DFT results

Formula & Space group & Case & Theory & Remark & Result & measured \\
\hline
Cu2Cs2SSe & Amm2 & - & GGA-PBEsol & - & cell volume per atom 34 Å^3/atom & - \\
RuSiTe4 & Pca21 & SL with (m, n) = (2, 2) & BEEF-vdW & - & formation energy per atom 0.0 eV/atom & - \\
3R-TaS2 & - & - & DFT-LDA & - & formation energy per atom -1.4 eV/atom & TaS2 (phase not stated): formation enthalpy = -84.6 kcal/mol (298 K) \\
Co3PtZr2Ge4 & P-4m2 & - & MACE-MPA-0 (machine-learned potential) & - & second-order elastic constant C44 58.47 GPa; frequency of the highest optical mode at Γ in the computed cell 330.7 cm^-1; Poisson's ratio (Voigt–Reuss–Hill average) 0.383; longitudinal sound velocity vl (polycrystalline) 5.029 km/s; shear sound speed (polycrystalline) 2.188 km/s; Debye temperature from elastic constants 295.8 K & - \\
Nb6GeSb & Pm-3 & SL with (m, n) = (1, 1) & MS-B86bl & - & formation energy per atom -0.3 eV/atom & - \\
cubic perovskite NbKO3 & - & - & GGA-PBEsol & - & formation energy per atom -2.6 eV/atom & NbKO3 (orthorhombic perovskite, Amm2): formation enthalpy = -1336 kJ/mol, or -2.769 eV/atom (powder, 298 K, oxide melt solution calorimetry with thermochemical cycle) \\
GaAlAg2O4 & P-3m1 & SL with (m, n) = (3, 3) & r2SCAN meta-GGA & - & formation energy per atom -1.8 eV/atom & - \\
hcp Au & - & - & SevenNet-l3i5 (machine-learned potential) & - & second-order elastic constant C44 12.63 GPa; Poisson's ratio (Voigt–Reuss–Hill average) 0.444; longitudinal sound velocity vl (polycrystalline) 2.954 km/s; shear sound speed (polycrystalline) 0.942 km/s; Debye temperature from elastic constants 121.4 K & Au (Fm-3m): transverse speed of sound = 1220 m/s, Debye temperature = 175 K (resistivity, electrical conductivity); Au (phase not stated): Poisson's ratio = 0.42 (rolled, annealed), longitudinal speed of sound = 3.24 km/s (hard drawn, isotropic) \\
GaAlCu3NiHf2 & P3m1 & SL with (m, n) = (1, 1) & PET-OMat-S (machine-learned potential) & - & formation energy per atom -0.4 eV/atom & - \\
WMoSiGe3 & Cm & SL with (m, n) = (2, 2) & PET-MAD-S 1.6 (machine-learned potential) & - & formation energy per atom -0.1 eV/atom & - \\
CuNi3 & Imm2 & - & EAM (force field) & - & cell volume per atom 11 Å^3/atom & - \\
SnGeSe4 & I-4 & SL with (m, n) = (1, 1) & GGA-PBEsol & - & formation energy per atom -0.2 eV/atom & - \\
PtPdTe2 & P-3m1 & SL with (m, n) = (3, 3) & rev-vdW-DF2 & doubtful: it includes the strain energy of another functional's geometry & formation energy per atom -0.2 eV/atom & - \\
PdCo2Zr2 & Immm & - & PET-OMat-S (machine-learned potential) & - & formation energy per atom -0.4 eV/atom & - \\
MoAs & I41md & - & LAK & - & formation energy per atom -0.2 eV/atom & - \\
ZrTiMo2Mg2C2 & P3m1 & 1 + 1 superlattice & r2SCAN meta-GGA & - & formation energy per atom -0.3 eV/atom & - \\
Ti2ON & P-62m & 2 + 2 superlattice & r2SCAN meta-GGA & - & density 5.005 g/cm³; ⟨dNN⟩ 2.013 Å; length of lattice vector a 5.048 Å; lattice constant c 11.34 Å; mean separation ⟨d⟩ between oxygen and its 5 closest neighbors 2.102 Å; mean separation ⟨d⟩ between nitrogen and its 5 closest neighbors 2.058 Å & - \\
Ir3Co3Ti2 & R-3m & SL with (m, n) = (2, 2) & GGA-PBEsol & - & density of states N(E) averaged over approximately EF ± 0.4 eV 1.085 states/eV per atom; DOS spin polarization near EF -20.34 %; max. atomic spin moment ms 0.631 μ_B & - \\
NiIr3La2As4 & P-4m2 & - & r2SCAN meta-GGA & - & density of states N(E) averaged over approximately EF ± 0.4 eV 0.587 states/eV per atom & - \\
SnInPt2Ba2Ge4 & P4mm & SL with (m, n) = (2, 2) & HISS & - & density of states N(E) averaged over approximately EF ± 0.4 eV 0.283 states/eV per atom & - \\
Cs2Cd2SbBi & P4mm & - & PET-OMat-S (machine-learned potential) & - & formation energy per atom -0.4 eV/atom & - \\
GaAlTi4O2 & P-6m2 & SL with (m, n) = (1, 1) & SevenNet-0 (machine-learned potential) & - & Debye temperature from elastic constants 429.5 K & - \\
NbTiC & P3m1 & SL with (m, n) = (1, 1) & HSE06 hybrid DFT & - & density of states N(E) averaged over approximately EF ± 0.4 eV 0.625 states/eV per atom & - \\
ScZr3P2 & I4mm & - & PET-OMAD-S (machine-learned potential) & - & cell volume per atom 18 Å^3/atom & - \\